DFT results

formula  space group  case  experiment  method  volume per atom [Å³ per atom]
RuTi5  Cmmm  uniaxial strain ε = +2% along [100]  -  r2SCAN  16.4
InAl2GaAs2Sb2  Pm  -1.5% biaxial strain in the (010) plane  -  MS0  26.8
Ag2Sn  Cmcm  -  -  r2SCAN  20.1
HfSe6Zr2  P-31m  -  -  BEEF-vdW  27.8
Al5As3In2Sb4  R3m  P = 3 GPa  -  N12  26.2
NbRuAl  Cmcm  -  -  AM05  15.6
SnSiO4  Cmmm  at 10 GPa  -  SCAN  9.5
CaF2  Fm-3m  -  volume 13.59 Å³/atom (diffraction)  MS2  13.6
LuCuGa  P63/mmc  -  -  HSE06  18.5
ordered NbW0.5Mo0.5  P4/mmm  -  -  r2SCAN  16.7
CdPb3Te4  Pmmm  -  -  HISS+SOC  32.5
CdHgMg2Te6Zn2  P2  -1.2% equibiaxial strain in (001)  -  r2SCAN  28.7